Simulation summary

According to r²SCAN+rVV10 with HSE06 band edges, Pm-3m PdCu3(111) on Fm-3m Na2Te(111) (remark: this method failed a lab check: a barrier's change between two metals on one substrate) has an electron barrier of 0.806 eV and a hole barrier of 1.91 eV.

At the r²SCAN+rVV10 with HSE06 band edges level, a Co (111) [Fm-3m] contact to K<sub>2</sub>Te (111) [Fm-3m] (remark: this method failed a lab check: a barrier's change between two metals on one substrate) shows an electron barrier of 0.176 eV and a hole barrier of 2.61 eV.

At the r²SCAN+rVV10 with HSE06 band edges level, Fm-3m K2SiF6(110) on Pnma CsPbBr3(010) shows a valence offset (film less substrate) of -4.56 eV and a conduction offset (film less substrate) of 3.98 eV.

At the r²SCAN+rVV10 level, MgAl2Te4 in Fd-3m shows a bulk modulus of 52 GPa.

At the r²SCAN+rVV10 level, P63/mmc Co(10-11) on I-43d Th3P4(110) (remark: this method failed a lab check: work of separation) shows a work of separation of 3.00 J/m².

At the r²SCAN+rVV10 level, Fm-3m ScS(100) on Fm-3m HoAs(100) shows a work of separation of 0.763 J/m², a shortest distance across of 2.87 Å and a contact potential of -1.28 eV.

At the HSE06 with spin–orbit coupling level, the GaN/Al<sub>0.6875</sub>Ga<sub>0.3125</sub>N heterojunction, strained to GaN (0001) shows an electron barrier from the first layer into the second of 0.812 eV, a theoretical first layer's gap of 3.22 eV and a theoretical second layer's gap of 4.45 eV.

At the HSE06 with r²SCAN's spin-orbit shift level, TeO2 on BiTeCl shows a theoretical lower sheet's gap of 1.54 eV and a theoretical upper sheet's gap of 3.67 eV.

At the r²SCAN+rVV10 with HSE06 band edges level, a Ca<sub>2</sub>SiO<sub>4</sub> (010) [Pnma]/CuBSe<sub>2</sub> (101) [I-42d] junction shows a valence offset (film less substrate) of -3.88 eV and a conduction offset (film less substrate) of -0.298 eV.

According to r²SCAN+rVV10, P6/mmm LaCu2(10-11) on Pm-3m BaSnO3(100) (remark: this method failed a lab check: work of separation) has a work of separation of 2.89 J/m².

According to r²SCAN+rVV10 with HSE06 band edges, a TaSe<sub>2</sub> contact to ML SnO (remark: this method failed a lab check: a barrier's change between two contacts, against spectra) has an electron barrier of 3.03 eV and a hole barrier of 0.960 eV.

According to r²SCAN+rVV10, Pm-3n W(100) on Fm-3m SnTe(100) has a shortest distance across of 2.73 Å and an interface dipole of 0.858 eV.

According to HSE06 with spin-orbit coupling where it matters, over all directions, BiMgZnInO<sub>6</sub> in R3 has an electron effective mass of 0.28 electron masses.

According to HSE06 with r²SCAN's spin-orbit shift, PtTeS on WSSe (remark: unreliable, as it has next to no gap) has a theoretical lower sheet's gap of 1.90 eV and a theoretical upper sheet's gap of 1.23 eV.

According to r²SCAN+rVV10 with HSE06 band edges, a Ti (0001) [P6<sub>3</sub>/mmc] contact to ZrO<sub>2</sub> (100) [P4<sub>2</sub>/nmc], coincidence cell 4 (remark: this method failed a lab check: a barrier's change between two metals on one substrate) has an electron barrier of 0.379 eV and a hole barrier of 5.31 eV.

According to r²SCAN+rVV10, Fm-3m KH(100) on P63/mmc CuAlO2(10-10) has a work of separation of 0.348 J/m², a shortest distance across of 1.66 Å and an interface dipole of -1.30 eV.

According to r²SCAN+rVV10, AlGaN<sub>2</sub> (100) [Pmc2<sub>1</sub>] [wurtzite (11-20)] on top of MgAl<sub>2</sub>O<sub>4</sub> (111) [Fd-3m] has a work of separation of 2.24 J/m².

At the r²SCAN+rVV10 level, Li<sub>2</sub>Se (111) [Fm-3m] on top of Li<sub>2</sub>S (111) [Fm-3m] shows a work of separation of 0.910 J/m², a shortest distance across of 2.45 Å and an interface dipole of -0.0397 eV.

According to DFT (r2SCAN), Ru2Si on GaAs(110) has an interface energy of 0.524 J/m².

According to r²SCAN+rVV10, ZnF<sub>2</sub> (100) [P4<sub>2</sub>/mnm] on top of NiWO<sub>4</sub> (010) [P2/c] has a work of separation of 0.671 J/m², a shortest distance across of 2.01 Å and an interface dipole of 0.508 eV.

According to r²SCAN+rVV10, TeO<sub>3</sub> (10-11) [R-3c] on top of Ga<sub>2</sub>O<sub>3</sub> (10-11) [R-3c], coincidence cell 3 has a work of separation of 2.70 J/m², a shortest distance across of 1.84 Å and an interface dipole of 1.20 eV.

At the DFT (r2SCAN) level, D023 zirconium trialuminide shows a volume of 17 Å³ per atom. When it is measured, the volume is 17.34 Å³/atom (diffraction).

At the DFT (r2SCAN) level, NaY13Mg4Zr2Re2Rh18 in P4/mmm shows a volume of 19 Å³ per atom.

According to r²SCAN+rVV10 with HSE06 band edges, an Al<sub>2</sub>O<sub>3</sub> (01-12) [R-3c]/GeO<sub>2</sub> (10-11) [P3<sub>1</sub>21] junction has a valence offset (film less substrate) of 0.602 eV and a conduction offset (film less substrate) of 3.37 eV.